compound	space group	case	functional	remark	result	expt.
Na2K2CsH5	C2/m	-	SOGGA	doubtful: it includes the strain energy of another functional's geometry	alloy formation enthalpy from the C2/m parent compounds CsK4H5 and CsNa4H5 23.73 meV per atom	-
AuCaSi	P-6m2	-	r2SCAN meta-GGA	-	electronic DOS in a window of about ±0.2 eV centered on the Fermi energy 0.401 states/eV per atom; mean magnitude of the group velocity on the Fermi surface 7.048 10⁵ m/s; orientationally averaged unscreened plasma frequency 5.410 eV; free-carrier plasma energy in the ab plane 5.241 eV; free-carrier plasma energy in the c direction 5.732 eV; ρ_0λ averaged over transport directions 14.19 10⁻¹⁶ Ω m²	-
CaTl2F4	I4/mmm	-	DFT (PBEsol)	without LO-TO splitting	ω_max(Γ) 422 1/cm	-
TlLi3	Fm-3m	(111) in-plane biaxial strain of +1%	PBEsol+SOC	-	electronic DOS in a window of about ±0.2 eV centered on the Fermi energy 0.397 states/eV per atom; mean magnitude of the group velocity on the Fermi surface 7.845 10⁵ m/s	-
AuNi4Lu	F-43m	-	MACE-MPA-0 (machine-learned potential)	-	formation energy per atom -0.42 eV per atom	-
TiLaAs2	R-3m	-	optB88-vdW	-	formation energy per atom -1.18 eV per atom	-
LuTi2Ga4	I4/mmm	+1.2% uniaxial strain along [001]	rMS-RPBEl	-	volume 17.5 Å³/atom	-
Zr2TiSn	P4/mmm	-	OFR2	-	electronic DOS in a window of about ±0.4 eV centered on the Fermi energy 1.251 states/eV per atom	-
Lu2LaNO2	P-3m1	-	HSE06 hybrid DFT	-	calculated E_g 0.00 eV	-
Sn3S5Te	P31m	-	r2SCAN+rVV10	-	electron effective mass 0.40 mₑ	-
GaInZrY	P4mm	-	OFR2	-	electronic DOS in a window of about ±0.2 eV centered on the Fermi energy 0.861 states/eV per atom	-
AuBa2N	R-3m	-	DFT (PBEsol)	-	volume 27.1 Å³/atom	-
BeHg4S4Te	Imm2	-	r2SCAN+SOC	doubtful: it includes the strain energy of another functional's geometry	formation energy per atom -0.34 eV per atom	-
Ti4CuAg	Cmmm	-	HSE06 hybrid DFT	-	volume 16.3 Å³/atom	-
AuNi7	Fm-3m	-	DFT (PBEsol)	-	stiffness matrix element C44 128.0 GPa; maximum atom-resolved spin moment 0.688 μB; Poisson's ratio from the Hill-averaged bulk and shear moduli 0.315; longitudinal sound velocity v_l (polycrystalline) 5.539 km s⁻¹; v_t (polycrystal) 2.876 km s⁻¹; elastic-constant Debye temperature T_D 427.3 K	-
Al2GaAs3	I-4m2	+1% [001] uniaxial strain	DFT (PBEsol)	-	energy difference ΔE with respect to the unstrained lattice 0.519 meV per atom; axial stress under uniaxial loading (tensile positive) 0.755 GPa	-
ε-Fe3N	-	-	r2SCAN+rVV10	-	electronic DOS in a window of about ±0.2 eV centered on the Fermi energy 0.593 states/eV per atom; degree of spin polarisation around E_F -33.15 %; maximum atom-resolved spin moment 2.411 μB	ordered moment = 2 μB (powder, for Fe, SQUID magnetometry)
Al3Ga2S8	C2/m	-	DFT (PBEsol)	-	elastic-constant Debye temperature T_D 427.4 K	-
AgSrSi3	I4mm	(110) in-plane biaxial strain of -1.2%	PET-MAD-S 1.6 (machine-learned potential)	without LO-TO splitting	ω_max(Γ) 355 1/cm	-
Al2CoY	Cmcm	using the YPdAl2 cell parameters	DFT (PBEsol)	-	total EPC strength λ 0.444; electronic mean free path at T = 300 K 3.537 nm	-
KLaPbSeTe2	Cmcm	-	DFT (PBEsol)	-	v_t (polycrystal) 1.059 km s⁻¹; elastic-constant Debye temperature T_D 106.9 K	-
V6Mo	R-3	+3% biaxial strain in the (0001) plane	MACE-MPA-0 (machine-learned potential)	-	volume 13.9 Å³/atom	-
GaAl2Cu6Mg3	C2/m	-	PET-OMAD-S (machine-learned potential)	-	Hill-averaged shear modulus G_H 34.30 GPa; Young's modulus (Voigt–Reuss–Hill average) 91.44 GPa; maximum zone-centre phonon frequency ω_max of the modelled cell 325.2 1/cm; alloy formation enthalpy from the P4/mmm parent compounds MgCu2Ga and MgCu2Al 4.012 meV per atom; Poisson's ratio from the Hill-averaged bulk and shear moduli 0.333; longitudinal sound velocity v_l (polycrystalline) 4.862 km s⁻¹	-
Mg2BaS3	P-3m1	-	r2SCAN meta-GGA	without LO-TO splitting	ω_max(Γ) 349 1/cm	-
wurtzite CdS	P63mc	-0.5% uniaxial strain along [1-100]	PET-OMat-S (machine-learned potential)	-	volume 26.1 Å³/atom	unstrained CdS (P63mc): volume = 25.12 Å³/atom (diffraction)
TlRhNbLi	F-43m	-	MS1	-	calculated minimum vertical band gap 1.133 eV	-
Ba4AgZn	P4/mmm	-	HSE03+SOC	-	electronic DOS in a window of about ±0.2 eV centered on the Fermi energy 1.085 states/eV per atom	-
Co10SiGe	Imm2	-	HISS	doubtful: the cell isn't fully relaxed	volume 12.4 Å³/atom	-
Ga3InTeSe2S	Cm	-	rVV10	-	orientationally averaged effective hole mass (harmonic average) 0.271 mₑ; Hill-averaged shear modulus G_H 14.74 GPa; Young's modulus (Voigt–Reuss–Hill average) 37.59 GPa; maximum zone-centre phonon frequency ω_max of the modelled cell 281.6 1/cm; alloy formation enthalpy from the Cm parent compounds In4TeSe2S and Ga4TeSe2S 8.484 meV per atom; Poisson's ratio from the Hill-averaged bulk and shear moduli 0.275	-
Zn2AgMg	P4/mmm	-	SevenNet-0 (machine-learned potential)	-	bulk elastic modulus 60 GPa	-
In2PSb	I-42d	-	PET-MAD-S 1.6 (machine-learned potential)	-	stiffness matrix element C44 33.59 GPa; Poisson's ratio from the Hill-averaged bulk and shear moduli 0.299; calculated Vickers hardness (empirical relation) 3.708 GPa; longitudinal sound velocity v_l (polycrystalline) 4.017 km s⁻¹; v_t (polycrystal) 2.151 km s⁻¹; elastic-constant Debye temperature T_D 230.4 K	-
RhAu	P-6m2	-	MACE-MPA-0 (machine-learned potential)	without LO-TO splitting	ω_max(Γ) 155 1/cm	-